trigonal tellurium / SCAN / volume per atom 33.7 Å³ per atom [measured: volume 33.94 Å³/atom (diffraction)]
Y₂Mn₂O₇ (Fd3̄m, No. 227), -1.5% [001] uniaxial strain / DFT-PBEsol / volume per atom 10.8 Å³ per atom [measured: unstrained Y2Mn2O7 (Fd-3m): volume 11.03 Å³/atom (diffraction)]
ordered Ga₀.₅Al₁.₅BAs₃ (Cm, No. 8), under biaxial strain of -1.5% in the (001) plane / DFT-PBE / volume per atom 19.7 Å³ per atom
ordered PbSn₀.₅Ge₀.₅ (P4̄m2, No. 115), -1% [110] uniaxial strain / DFT-PBEsol / volume per atom 34.7 Å³ per atom
AlGaO3 (Cm) / DFT-r2SCAN / volume per atom 9.9 Å³ per atom
ScAgO₃ (P6₃cm, No. 185) / PET-OMAD-S (machine-learned potential) / volume per atom 12.1 Å³ per atom
cubic perovskite cesium lead fluoride / LAK / volume per atom 22.5 Å³ per atom [measured: volume 22.12 Å³/atom (diffraction)]
Cs₂HfS₃ (P2₁/m, No. 11) / SevenNet-l3i5 (machine-learned potential) / volume per atom 30.4 Å³ per atom